* Ni3Sn4 in No. 12, under +1.2% shear between [010] and [100]: DFT (PBEsol) (remark: without LO-TO splitting) highest Γ-point phonon frequency 247 cm⁻¹
* BaLu3 in No. 123: BEEF-vdW (remark: without LO-TO splitting) highest Γ-point phonon frequency 108 cm⁻¹
* Fr4AuBr3 in Cmmm: PET-MAD-S 1.6 (machine-learned potential) (remark: without LO-TO splitting) highest Γ-point phonon frequency 68 cm⁻¹
* Sc2S in No. 164: DFT (PBEsol) (remark: without LO-TO splitting) highest Γ-point phonon frequency 349 cm⁻¹
* Cs2BaMgI2Br4 in I4/mmm: DFT (r2SCAN) (remark: without LO-TO splitting) highest Γ-point phonon frequency 233 cm⁻¹
* In4AlPBi4 in No. 119: DFT (r2SCAN) (remark: without LO-TO splitting) highest Γ-point phonon frequency 289 cm⁻¹
* B2 CoAl in Pm-3m, +1.5% shear strain between [001] and [110]: MEAM (force field) (remark: without LO-TO splitting) highest Γ-point phonon frequency 315 cm⁻¹
* LaCo2Si in No. 166: DFT (r2SCAN) (remark: without LO-TO splitting) highest Γ-point phonon frequency 378 cm⁻¹
* ScNbO4 in No. 12: hybrid DFT (HSE06) (remark: without LO-TO splitting) highest Γ-point phonon frequency 886 cm⁻¹
* TaPd2 in No. 71, uniaxial [001] strain of -0.75%: DFT (PBEsol) (remark: without LO-TO splitting) highest Γ-point phonon frequency 212 cm⁻¹
* AgBa2ReO6 in No. 225: vdW-DF3-opt2 (remark: without LO-TO splitting) highest Γ-point phonon frequency 808 cm⁻¹
* MgGa4O7 in No. 15, external pressure of 1.5 GPa: DFT (r2SCAN) (remark: without LO-TO splitting) highest Γ-point phonon frequency 805 cm⁻¹
* Nb2Mo4IrAl in No. 6: DFT (PBEsol) (remark: without LO-TO splitting) highest Γ-point phonon frequency 332 cm⁻¹
* BaPt4Cd in No. 216, using the BaPt4In cell parameters: PET-OMat-S (machine-learned potential) (remark: without LO-TO splitting) highest Γ-point phonon frequency 180 cm⁻¹
* La2Co2SnSi in No. 99: MACE-MPA-0 (machine-learned potential) (remark: without LO-TO splitting) highest Γ-point phonon frequency 274 cm⁻¹
* ordered AlP0.4Sb0.6 in No. 119: DFT (r2SCAN) (remark: without LO-TO splitting) highest Γ-point phonon frequency 411 cm⁻¹
* BeHg3S2Se2 in No. 42, +2% biaxial strain in (001), no Poisson relaxation: DFT (r2SCAN) (remark: without LO-TO splitting) highest Γ-point phonon frequency 499 cm⁻¹
* C6Br4O6Ru2 in No. 12, external pressure of 1 GPa: PET-OMat-S+D3(BJ) (machine-learned potential) (remark: without LO-TO splitting) highest Γ-point phonon frequency 2131 cm⁻¹
* ordered Ge0.375Si0.625 in No. 160: DFT (PBEsol) (remark: without LO-TO splitting) highest Γ-point phonon frequency 486 cm⁻¹
* Ba2LaRuO6 in No. 148, (0001) in-plane biaxial strain of -0.75%: DFT (r2SCAN) (remark: not the ground state; without LO-TO splitting) highest Γ-point phonon frequency 748 cm⁻¹
* NaAlAsH in P63mc, +1% uniaxial strain along [11-20]: DFT (PBEsol) (remark: without LO-TO splitting) highest Γ-point phonon frequency 1605 cm⁻¹
* AlSiCN in No. 156, external pressure of 4 GPa: DFT (r2SCAN) (remark: without LO-TO splitting) highest Γ-point phonon frequency 820 cm⁻¹
* Ni4Zn3Al in No. 139, external pressure of 5 GPa: DFT (PBEsol) (remark: without LO-TO splitting) highest Γ-point phonon frequency 350 cm⁻¹
* Sb2O3 in P21/c, -3.6% biaxial strain in the (010) plane: rVV10 (remark: without LO-TO splitting) highest Γ-point phonon frequency 602 cm⁻¹; vs experiment: unstrained Sb2O3 (Pccn): highest zone-centre phonon 683 cm⁻¹ (by Raman scattering)
* CuAuO2 in No. 166: DFT (r2SCAN) (remark: without LO-TO splitting) highest Γ-point phonon frequency 639 cm⁻¹
* Ca3ZnN2O in No. 123: PET-OMAD-S (machine-learned potential) (remark: without LO-TO splitting) highest Γ-point phonon frequency 688 cm⁻¹
* V6InSb in No. 200: PET-OMat-S (machine-learned potential) (remark: without LO-TO splitting) highest Γ-point phonon frequency 247 cm⁻¹
* ordered Mg0.25Cd0.75 in No. 221: DFT (PBEsol) (remark: without LO-TO splitting) highest Γ-point phonon frequency 193 cm⁻¹
* YK2BiSeS3 in No. 6: DFT (r2SCAN) (remark: without LO-TO splitting) highest Γ-point phonon frequency 253 cm⁻¹
* Tl2Se in No. 164: optB86b-vdW (remark: without LO-TO splitting) highest Γ-point phonon frequency 99 cm⁻¹
* ordered GaAs0.8P0.2 in No. 44: DFT (r2SCAN) (remark: without LO-TO splitting) highest Γ-point phonon frequency 359 cm⁻¹
* LiGaTe2 in I4/mcm: BEEF-vdW (remark: without LO-TO splitting) highest Γ-point phonon frequency 320 cm⁻¹; vs experiment: LiGaTe2 (I-42d): highest zone-centre phonon 340 cm⁻¹ (Raman and infrared spectra)